First-principles data

formula, space group, lab value, theory, remark, result
cubic Ba2O6ReY, "Fm-3m, #225", "ordered moment = 0.47 μB (powder, for Re, 6 K, elastic neutron scattering)", DFT-r2SCAN, the magnetic order is undecided, largest atomic moment 0.92 μB; magnetisation 0.16 T; size of the spin polarisation at Fermi level 100 %; lead of parallel spins over the best other order 2 meV per magnetic atom
rhombohedral InLiO2, "R-3m, #166", -, DFT-r2SCAN, -, computed least direct gap 3.19 eV
orthorhombic LuO3Ti, "Pnma, #62", -, r2SCAN+U, -, energy of formation -3.56 eV/atom
ZrSnS3, Pnma, -, r2SCAN+rVV10, -, net moment 0.00 μB/atom
rhombohedral Bi2C2Th3, "R-3m, #166", -, r2SCAN+D4, -, density 10.45 g/cm³; states at Fermi level 0.428 per eV per atom
tetragonal ordered LiBaMgAlGe0.5Si0.5N4, "P-4, #81", -, an estimate of Ce³⁺'s light (PBEsol ΔSCF and a learned potential's force constants), -, estimated Stokes shift of Ce³⁺ 0.16 eV; estimated width of each of Ce³⁺'s two emission bands at 300 K 172 meV
monoclinic BBe2LiO4, "Pc, #7", -, DFT-r2SCAN, -, bulk modulus 198 GPa
NaNi6In13, I-4m2, -, RPBE, -, adsorption energy of O by RPBE 0.32 eV; adsorption energy of CO by RPBE -1.33 eV; adsorption energy of O less that of CO by RPBE 1.65 eV
ScTiSb, P63/mmc, -, r2SCAN+rVV10, -, energy of formation -0.59 eV/atom
BeSiP2, I-42d, -, r2SCAN+rVV10, -, shear modulus 76 GPa; Young's modulus 183 GPa
rhombohedral Al4MgN4, "R-3m, #166", -, DFT-r2SCAN, -, net moment 0.00 μB/atom
orthorhombic ordered GeTe0.5S0.5, "Pmc21, #26", -, r2SCAN+D4, -, density 5.03 g/cm³; energy above competing phases 73 meV/atom
tetragonal As2InW17, "I4mm, #107", -, DFT-r2SCAN, -, density 16.61 g/cm³; energy above competing phases 75 meV/atom; cohesive energy 7.15 eV/atom; states at Fermi level 0.45 per eV per atom
trigonal AsHf13Lu3Te31, "P3m1, #156", -, DFT-r2SCAN, -, volume 32.2 Å³/atom
(010) orthorhombic Cl4HIn5O6 surface, "Cmc21, #36", -, band alignment in G0W0 (on r2SCAN's bands), -, ionisation energy by G0W0 9.20 eV; electron affinity by G0W0 at the most stable face 5.21 eV
triclinic Cu5In2O10Sc3, "P-1, #2", -, DFT-HSE06, -, computed least direct gap 3.04 eV; computed band gap with spin-orbit coupling 2.95 eV
orthorhombic CuFe, "Cmme, #67", "Fe0.5Cu0.5 (alloy, Fm-3m): ordered moment = 2.35 μB (for Fe, low-temperature saturation magnetization); CuFe (alloy, Fm-3m): saturation moment per atom = 1.162 μB (0 K, saturation magnetization)", DFT-r2SCAN, -, largest atomic moment 2.89 μB; magnetisation 0.00 T; size of the spin polarisation at Fermi level 0.00 %; lead of parallel spins over the best other order -6 meV per magnetic atom
orthorhombic GaSbTeZn, "Pmn21, #31", -, DFT-HSE06, -, computed band gap 1.49 eV
(401) monoclinic Al7Ti3 surface, "C2/m, #12", -, DFT-PBEsol, -, surface energy 1.46 J/m2
monoclinic (CH4)(S8), "P2, #3", -, r2SCAN+rVV10, -, density 1.72 g/cm³; energy above competing phases 17 meV/atom; cohesive energy 3.29 eV/atom
Mg3CdS4, I4/mmm, -, DFT-HSE06, -, computed band gap 1.95 eV
rhombohedral ordered GeTe0.25Se0.75, "R-3m, #166", -, r2SCAN+rVV10, -, energy of formation -0.19 eV/atom
(001) orthorhombic O6Sc4Y surface, "Cmcm, #63", -, DFT-r2SCAN, -, work function 3.69 eV
cubic BaO3Ta, "Pm-3m, #221", -, DFT-r2SCAN, -, volume 13.7 Å³/atom